Calculated properties

BaCrF6 (R-3m) (+1% biaxial strain in the (0001) plane) was studied in DFT-LDA, where its magnetic moment equals 0.25 μB/atom.
the Ti-Ru-Al compound TiRuAl2 (P4/mmm) was studied in OFR2, where its density of states within about 0.2 eV of the Fermi level equals 0.862 states/eV per atom and its mean Fermi velocity equals 3.235 10⁵ m/s.
RbYSnBr6 (P312) was studied in DFT-LDA (remark: doubtful), where its hole mass (harmonic mean over directions) equals 4.077 m_e.
Within r²SCAN, the rubidium sodium magnesium oxide RbNaMgO2 (C2/c) ((001) plane strained biaxially by +3%, remaining dimensions unchanged) is found to have a static dielectric constant of 12.4.
Within r²SCAN, MgHg3SeTe3 (Cm) is found to have a volume of 33.5 Å³/atom.
the Zn-La-Y-Al compound ZnLaYAl (F-43m) was studied in GGA-PBEsol, where its bulk modulus equals 59 GPa.
Within HSE, NaLiTeO4 (I-4) (+1.6% [110] uniaxial strain) is found to have a calculated smallest direct gap of 5.026 eV, an energy relative to the unstrained cell of 0.308 meV/atom and a uniaxial stress, positive in tension of 0.380 GPa.
Within r²SCAN, InAl3P2Sb2 (Cm) is found to have an electron effective mass of 0.31 m_e.
hexagonal MoTe2 (+0.75% [1-100] uniaxial strain) was studied in HSE, where its calculated smallest direct gap equals 1.370 eV. In the lab, MoTe2 (P63/mmc) shows a smallest direct gap of 1.06 eV (roughly, as the A exciton's energy, at an unstated temperature, by spectroscopic ellipsometry, on exfoliated multilayer flakes).
Y3SbSe2 (Immm) was studied in r²SCAN (remark: without LO-TO splitting), where its highest zone-center phonon equals 219 cm-1.
Within TM, the titanium niobium nitride TiNb2N (P4/nmm) (at the lattice parameters of HfNb2N) is found to have a density of states within about 0.2 eV of the Fermi level of 0.730 states/eV per atom.
the strontium calcium zirconium oxide SrCaZr2O6 (Imm2) (at the lattice parameters of SrCaTi2O6) was studied in r²SCAN, where its lowest optical phonon at the zone centre (negative if imaginary) equals -98.77 cm⁻¹.